Simulation summary

Calculations on an isolated sheet of ZrSn3S8 (+1.5% uniaxial strain in its plane, at right angles to a shortest lattice vector) with DFT-PBE yield an electron affinity χ of 5.93 eV.
With BLYP, we obtain for an isolated sheet of HfMoS4 a work function Φ of 5.89 eV.
Calculations on TiVW2N2 (C222) with PET-OMat-S (machine-learned potential) yield a G_VRH of 82.35 GPa, a Young's modulus E in the Hill approximation of 220.0 GPa, a highest phonon frequency at q = 0 for the cell used in the calculation of 699.4 cm⁻¹, an energy relative to the Imm2 ordering of -0.661 meV atom⁻¹, a VRH Poisson's ratio of 0.336 and an isotropic aggregate VP of 5.374 km/s.
Calculations on HfTi2SnS8 (C2/m) with WC (remark: doubtful: it includes the strain energy of another functional's geometry) yield a formation energy from the elements of -1.12 eV atom⁻¹.
Calculations on an isolated sheet of Bi3SbS3Te3 with DFT-PBE yield a calculated direct gap Eg,dir of 1.028 eV.
Calculations on K3Mo2O7Br (P6_3/mmc) with DFT-PBEsol yield a calculated direct gap Eg,dir of 3.116 eV.
With DFT-PBEsol, we obtain for SrSnO3 (Imma) a length of lattice vector a of 5.718 Å, a unit-cell edge length b of 8.055 Å, a c lattice constant of 5.773 Å, a mass density of 6.353 g/cm^3, a mean distance to the closest neighbouring atom of 2.147 Å and a shortest Sr–neighbor distance in the first coordination shell of 2.480 Å. As measured, SrSnO3 (perovskite, Pnma) has a density of 6.434 g/cm³ (from unit-cell volume).
Calculations on Na3AsS4 (P-42_1c) (+2.4% biaxial strain in the (100) plane, other dimensions held) with MACE-MPA-0 (machine-learned potential) yield an E_strained − E_unstrained of 3.904 meV atom⁻¹ and a mean in-plane stress (negative in compression) of 1.086 GPa.
Calculations on BeSO4 (I-4) with DFT-PBEsol yield a volume per atom of 11.9 Å³/atom. Measurements on it find a volume of 11.59 Å³/atom (diffraction).
With DFT-PBEsol, we obtain for Cu2CdZnO4 (Cm) (remark: doubtful: it includes the strain energy of another functional's geometry) a formation energy from the elements of -0.78 eV atom⁻¹.
With optB88-vdW, we obtain for BiSbSe2Te (R3m) a formation energy from the elements of -0.24 eV atom⁻¹.
Calculations on LiPd2Sn2 (P4/nmm) with DFT-PBEsol yield a formation energy from the elements of -0.38 eV atom⁻¹.
With DFT (LDA), we obtain for Zr6TiN7 (R-3m) (+0.5% biaxial strain in the (0001) plane) an electronic DOS in a window of about ±0.4 eV centered on the Fermi energy of 0.337 states/eV per atom, an E_strained − E_unstrained of 0.808 meV atom⁻¹ and a mean in-plane stress (negative in compression) of 2.366 GPa.
Calculations on TiO2 (P3_221) with SevenNet-0 (machine-learned potential) yield a volume per atom of 20.1 Å³/atom. Experimentally, TiO2 (P42/mnm) has a volume of 10.39 Å³/atom (diffraction).
Calculations on Hf3Ti4N7 (R-3m) (+0.8% biaxial strain in the (0001) plane) with PET-MAD-S 1.6 (machine-learned potential) yield a volume per atom of 10.5 Å³/atom.
Calculations on Ba2CoSe2O6Cl2 (Pnnm) (-0.5% uniaxial strain along [010]) with DFT-PBEsol yield a volume per atom of 17.4 Å³/atom. Experiment gives unstrained Ba2CoSe2O6Cl2 (Pnnm) a volume of 17.72 Å³/atom (293 K, diffraction).
Calculations on W3O5Se4 (Amm2) (at 2 GPa) with DFT (LDA) yield a calculated bandgap of 0.00 eV.
With DFT-PBEsol, we obtain for zircon-type ScPO4 (I41/amd) (-0.75% uniaxial strain along [110]) (remark: without LO-TO splitting) an ω_max(Γ) of 1055 cm⁻¹.
Calculations on HfMn (P-6m2) with revPBE (remark: not the ground state) yield a magnetization M of 1.45 μB per atom.
With DFT-PBE, we obtain for W2S3Se (P3m1) (remark: doubtful: it includes the strain energy of another functional's geometry) a formation energy from the elements of -0.75 eV atom⁻¹.
Calculations on Hg2NiF4 (Imma) with PBE+U yield a length of lattice vector a of 6.165 Å, a unit-cell edge length b of 8.030 Å and a c lattice constant of 9.682 Å.
Calculations on CdNiO2 (R-3m) (-1.2% biaxial strain in the (0001) plane) with PBE+U yield a magnetization M of 0.00 μB per atom.
Calculations on Pb2TiSnO6 (Pmm2) with SevenNet-0 (machine-learned potential) yield a volume per atom of 13.8 Å³/atom.
With RPBE, we obtain for 3C-SiC (F-43m) a ΔE relative to R3m of 0.45 meV atom⁻¹.